Compound  Symmetry  System  observed  Theory  Result
C1 Fe2 Si1 Sm1  Cmcm  no spin  -  DFT-PBE  mean atomic volume 13.6 Å³ per atom
LiNb2Ir2Al2  P-4m2  -  -  DFT-r2SCAN  E$_{form}$ -0.69 eV atom⁻¹
Ba1 Cd1 O6 V2  Fm$\bar{3}$m  -  -  DFT-r2SCAN  E$_{form}$ -2.44 eV atom⁻¹
Pb3 Se4 Tl2  R$\bar{3}$m  -  -  DFT-r2SCAN  calculated density 8.01 g/cm³; energy relative to the most stable decomposition products 1 meV per atom; cohesive energy E$_c$ 3.13 eV atom⁻¹
Cs3 Ta2 Te6  Cmmm  -  -  DFT-PBE  calculated density 5.15 g/cm³; energy relative to the most stable decomposition products -28 meV per atom; cohesive energy E$_c$ 3.69 eV atom⁻¹; density of states at the Fermi level 0.212 per eV per atom
KNaTiF6  P4/nmm  -  -  DFT-r2SCAN  net magnetic moment μ 0.00 μB per atom
La1 Na1 O4 V1  P4/nmm  -  -  r²SCAN+rVV10  E$_{form}$ -3.00 eV atom⁻¹
LiInSe2  R-3m  -  LiInSe2 (orthorhombic, Pna21): density 4.47 g/cm³  r²SCAN+rVV10  calculated density 5.45 g/cm³; energy relative to the most stable decomposition products 36 meV per atom; cohesive energy E$_c$ 3.41 eV atom⁻¹
S2Cl2  Fdd2  -  -  r²SCAN+D4  lattice energy (E$_{latt}$) 43.9 kJ mol⁻¹
CsEuCl3  Pnma  -  CsEuCl3 (P4/mbm): optical gap 2.91 eV (powder, diffuse reflectance)  DFT-PBE  theoretical VBM–CBM gap 0.87 eV
Li3 Mn3 Ni2 O8  R$\bar{3}$  -  -  r²SCAN+rVV10  calculated density 5.02 g/cm³; cohesive energy E$_c$ 4.94 eV atom⁻¹
Fe5 Hf1  R$\bar{3}$m  -  -  DFT-r2SCAN  E$_{form}$ -0.09 eV atom⁻¹
CuAl$_2$O$_4$ spinel  -  -  density 4.625 g/cm³ (spinel, X-ray density)  DFT-PBE  calculated density 4.43 g/cm³; energy relative to the most stable decomposition products 63 meV per atom; cohesive energy E$_c$ 5.50 eV atom⁻¹; density of states at the Fermi level 0.74 per eV per atom
Ba1 Ga4 Pt3  P4/mmm  no spin  -  DFT-r2SCAN  incompressibility 91 GPa
Rh1 Ti1 V1  I4mm  -  -  DFT-r2SCAN  calculated density 7.69 g/cm³; energy relative to the most stable decomposition products 88 meV per atom; cohesive energy E$_c$ 5.42 eV atom⁻¹; density of states at the Fermi level 0.66 per eV per atom
CaSc3NiSi5  Pmmn  -  -  DFT-r2SCAN  mean atomic volume 17.5 Å³ per atom